DFT results

A surface Si atom (bonded to 4 Co and 2 Si, and to Hf of the adsorbate; 1.5 Å below the adsorbate-free surface's top heavy atom) beside reacted HfCl4 (split into Cl3Hf (on Co and Si) and Cl (on Co and Si)) on Si-terminated bare CoSi2(111) surface (outermost trilayer Si-Co-Si) (surface coverage 0.91 nm⁻²) was studied in RPBE ΔSCF on r2SCAN+rVV10 geometries (remark: its lab check passed, but had no case like this; other products may be lower), where its Si 2p3/2 core-level binding energy relative to EF (calibrated against one experimental peak) equals 99.44 eV and its Si 2p3/2 CLS relative to the substrate component equals -0.06 eV.
Within DD-RSH-CAM, nickel substituting for tungsten in 2H-WSe2 (remark: this method missed its lab check on levels) is found to have a zero-phonon energy for electron capture at a centre of charge 0 of 0.99 eV, a relaxation energy for electron capture in charge state 0 of 0.10 eV, a mean phonon energy ħω for electron capture at q = 0 of 16 meV, a S (Huang–Rhys, lower bound) for e⁻ capture at q = 0 of 6.2, a classical electron capture barrier for charge state 0 of 1.95 eV and a PL peak position for radiative electron capture by the 0 charge state of 0.89 eV.
A surface Si atom (bonded to H and 2 Si, and to C of the adsorbate; 1.4 Å below the adsorbate-free surface's top heavy atom) beside reacted acetylacetone (enol) (inserted into a surface Si-Si bond) on (2×1)-reconstructed Si(100) surface with one Si–OH and one Si–H per dimer, all Si–OH on the same side of the row (surface coverage 0.85 nm⁻²) was studied in r2SCAN ΔSCF on r2SCAN+rVV10 geometries (remark: other products may be lower), where its binding energy Eb of the silicon 2p3/2 level with respect to the vacuum level of the surface without adsorbates (calibrated to one measured line) equals 104.02 eV, its Si 2p3/2 CLS relative to the substrate component equals 0.45 eV, its Si 2p3/2 CLS in the initial-state approximation, relative to the substrate peak equals 0.03 eV and its final-state contribution to the Si 2p3/2 core-level shift relative to the substrate peak equals 0.42 eV.
Within PBE0-D3(BJ)//ωB97X-D3(BJ), the gas-phase protolysis Ru(dmpd)2 + HCl → Ru(dmpd)Cl + Hdmpd (Hdmpd: 2,4-dimethyl-1,3-pentadiene, dmpd: 2,4-dimethylpentadienyl) (remark: the same calculation in ωB97M-V missed its lab check on activation energies) is found to have a H(TS) − ΣH(isolated starting reactants) at 298 K for step 1 of 2 on the singlet path of 20.5 kJ mol⁻¹.
An O atom (neighbours Ga at 1.81 Å (which has 4 O), Zn at 1.93 Å (4 O), In at 2.08 Å (5 O); 2.86 Å from the defect) at an O vacancy holding one H (charge +1; as H on metal; the missing O was bonded to 2 In, 1 Ga and 1 Zn; nearest metals Ga at 2.0 Å, In at 2.3 Å, In at 2.5 Å, Zn at 2.5 Å and In at 3.4 Å) in amorphous mixed oxide of indium, gallium and zinc in the atomic proportions 5:1:3 was studied in LAK on r2SCAN geometries (remark: such values missed their lab check; a learned potential made the glass), where its NQCC C_Q for ¹⁷O equals 4.13 MHz and its EFG tensor asymmetry equals 0.28.
the transition state of the gas-phase protolysis SiH2Cl2 + CH3CH(CH3)OH → SiHCl2OCH(CH3)2 + H2 (singlet path) was studied in ωB97X-D3(BJ), where its unsigned imaginary frequency νi equals 1346 cm^-1, its r(Si–H) for the extra bond linking the two reactants equals 1.89 angstrom, its Mayer bond order of the additional Si–H bond between the two reactants equals 0.18 and its Hirshfeld group charge Q of the atoms originating from the first reactant equals -0.18 e.
Within DFT-r2SCAN, a Zn atom (bonded to 4 O; 3.29 Å from the defect) at an O vacancy holding two H (charge 0; as two H on metals; the missing O was bonded to 2 In and 2 Zn; nearest metals Zn at 2.1 Å, Zn at 2.2 Å, In at 2.2 Å, In at 2.5 Å and Zn at 3.5 Å) in amorphous In-Ga-Zn oxide (In:Ga:Zn = 1:1:2) (remark: not checked against measurements; a learned potential made the glass; with the core hole its sign may differ) is found to have a Zn 1s XPS binding energy shift (initial-state approximation) referenced to the mean of all Zn sites in the defect-free film of 0.19 eV and an initial-state zinc 1s core-electron binding energy minus that of the same atom without the defect of -0.10 eV.
Al(CH3)2I on Mo(111) was studied in RPBE//rev-vdW-DF2 (remark: the same calculation in rev-vdW-DF2 missed its lab check on binding energies; some starts fell apart, so it may be short-lived), where its ΔG of adsorption at 200 °C and a pressure of 10 Pa, harmonic adsorbate model equals -0.85 eV, its ΔG of adsorption at 300 °C and a pressure of 10 Pa, harmonic adsorbate model equals -0.55 eV and its ΔG of adsorption at 400 °C and a pressure of 10 Pa, harmonic adsorbate model equals -0.25 eV.
Within ωB97M-V//ωB97X-D3(BJ), the product complex of the gas-phase reaction Ru(EtCp)2 + Si(NH2)4 → Ru(NHSi(NH2)3)(EtCp) + EtCpH (singlet; second reactant: a molecular model of an amino group; surface modeled: silicon nitride; EtCpH: 1-ethylcyclopentadiene) (remark: not checked against measurements) is found to have a 298 K enthalpy referenced to the isolated reactants of 156.8 kJ mol⁻¹.
Within HSE06-D3//r2SCAN+rVV10, HCl adsorbed on hydroxylated hexagonal La2O3(0001), with 10.0 OH per nm² (coverage 0.83 per nm², reacted: split into Cl (on La) and H (on O), 1 Cl-H bond opened) (remark: not checked against measurements; one of several forms of this termination; the surface is metastable, as it has a lower form; other products may be lower) is found to have a ΔE_ads, reactive, from the gas phase (exothermic < 0) of -2.27 eV.
Interstitial O in monoclinic HfO2 (P21/c) (net spin 0 μB at charge 0 and 1 μB at charge -1) was studied in DD-r2SCAN (remark: a lower electronic state was found; one charge is never the lowest (negative U); the host also self-traps holes; such values missed their lab check), where its vertical optical emission energy, defect to valence band, charge -1 before capture equals 0.17 eV.
An O atom (bonded to 3 Ga at 1.87 to 1.94 Å) in underdense amorphous InGaZnO4 of density 5.24 g/cm³ (melt-quench model no. 7, without defects) was studied in HSE06 on r2SCAN geometries (remark: such values missed their lab check; a learned potential made the glass), where its NQCC C_Q for ¹⁷O equals 4.72 MHz.
Sc-doped anatase TiO2 with 2 Sc substituting for Ti and 1 oxygen vacancy per 8 formula units (most favorable arrangement found, P1 symmetry, no external stress, a ≤ b in the ideal anatase frame) was studied in PBEsol on r2SCAN+rVV10 geometries (remark: this method missed its lab check; the anatase cell is probably only metastable; the anatase cell is partly reconstructed), where its electronic dielectric constant along a equals 5.76, its relative permittivity at optical frequencies for E ∥ b equals 5.53 and its optical dielectric constant along the c axis equals 5.67.
Within B3LYP-D4/C-PCM with no outer waters, the neutral complex [In(SO4)(OH)(H2O)4] in water (octahedral, singlet, ligand bound by 1 sulfuryl O; ligand, in any protonation state: sulfate) is found to have a d(O–H) of the most positively charged hydrogen of 0.973 angstrom, a zero-point energy of 338.9 kJ mol⁻¹ and a coordination number of In of 6.
BaCu8As4 (I4/m, tetragonal) (at the r2SCAN equilibrium geometry) was studied in HSE06 + Boltzmann transport with a constant mean free path (remark: the same calculation in r2SCAN missed its lab check; so anisotropic that a polycrystal's value can lie far from the mean), where its low-field ordinary Hall constant at 295 K for a field applied along the a direction (positive if hole-like) equals 4.76 ×10⁻¹⁰ m³/C, its low-field ordinary Hall coefficient RH at 295 K for B ∥ c equals 3.46 ×10⁻¹⁰ m³/C and its ordinary ⟨RH⟩ (295 K, B → 0, orientation average) equals 4.33 ×10⁻¹⁰ m³/C.
the reaction of water with GeH2(GeH3)-H (a cluster model for germanium) that breaks the Ge-H bond in aqueous solution (in neat water with 3 additional explicit waters, direct route without adduct formation) was studied in LC-ωPBE-D3(BJ)/SMD//B3LYP-D4 (remark: this method missed its lab check; the change with temperature is unreliable; ωB97M-V's barriers for Ge and SiGe are far above those from measured etch rates), where its log10 of the reaction rate per bond in 1/s from the Eyring equation for pure water at 80 °C equals -16.6 and its log10 of the reaction rate per bond in 1/s from the Eyring equation for pure water at 160 °C equals -12.7.
Within DFT-r2SCAN, Al on Sc's site paired with one Sc vacancy in Al3Sc (Pm-3m) (remark: not checked against measurements) is found to have a migration activation volume of 11.4 Å3, an attempt frequency from Vineyard theory of 150 THz and a modulus of the transition state's imaginary vibrational frequency of 2.7 THz.
Within binary-encounter-Bethe (BEB) theory on Hartree-Fock orbitals with an ωB97M-V threshold, gaseous ZrCp(NH2)3 (name: triamido(cyclopentadienyl)zirconium) (remark: not checked against measurements; Hartree-Fock's electronic state may differ from DFT's) is found to have a total ionization cross section at an incident electron energy of 10 eV of 0.419 Å², a total ionization cross section at an incident electron energy of 12 eV of 1.78 Å², a total ionization cross section at an incident electron energy of 15 eV of 4.01 Å², a total ionization cross section at an incident electron energy of 20 eV of 8.72 Å², a total ionization cross section at an incident electron energy of 30 eV of 15.6 Å² and a total ionization cross section at an incident electron energy of 50 eV of 21.3 Å².
The removal of one surface atom as H2O(g) on hydroxylated anatase-phase TiO2(001), 4.7 terminal OH per nm², after adsorbing 3.1 HCl per nm² (surface area of 1.28 nm² per cell) was studied in r2SCAN+rVV10 (remark: not checked against measurements; an upper bound), where its energy of removal at the most favourable site found, using surface ligands where any are needed equals 1.35 eV.
The W impurity on the (111) surface of Cu (Fm-3m, cubic) (unreconstructed vicinal (332) surface, close-packed B-type steps (triangular microfacet), terrace width 11.7 Å, W adatom on the terrace, one per 7.6 Å of step length) was studied in RPBE on rescaled PBEsol geometries, where its local magnetic moment on W equals 2.6 μ_B.
A zirconium–oxygen divacancy in monoclinic ZrO2 (charge -1, spin 1/2, on the O site with 3 Zr at a mean 2.09 Å, about C1 symmetry, nucleus: O with 3 Zr at 2.06 to 2.17 Å, 2.6 Å from the atom with the most spin) was studied in DFT-HSE06 (remark: this charge is never the stable one), where its ¹⁷O hyperfine coupling (Axx + Ayy + Azz)/3 equals -11.5 MHz, its oxygen-17 anisotropic hyperfine constant b, defined by A∥ = a + 2b equals -7.64 MHz, its nuclear quadrupole coupling constant of ¹⁷O equals 1.00 MHz, its asymmetry parameter of the electric-field-gradient (EFG) tensor equals 0.71, its site spin magnetisation (Voronoi-cell integration) equals 0.042 electrons and its s-orbital spin population in the atom's PAW sphere equals 0.002 electrons.
the dissociation of adsorbed COOH into adsorbed CO and OH on the Si-terminated C54 TiSi2(111) surface was studied in RPBE//rev-vdW-DF2, where its forward activation barrier from the adsorbed reactant equals 0.61 eV.
Pd5InAs (P4/mmm, tetragonal) was studied in DFT-r2SCAN, where its a equals 4.013 angstrom and its c lattice constant equals 7.025 angstrom. Experiment gives it a = 3.986, c = 6.981 Å (powder XRD).
Within DFT-PBEsol, the band of the In-F stretch of F bonded to two In (4 modes per cell) on fluorinated bixbyite In2O3(111), with 10.1 F per nm² (in-plane cell area of 1.8 nm²) (remark: such values missed their lab check in r2SCAN+rVV10; one of several forms of this termination; noisy force constants; less sure, as it couples to atoms that were held) is found to have a harmonic freq. (intensity-weighted avg.) of 420 cm^-1.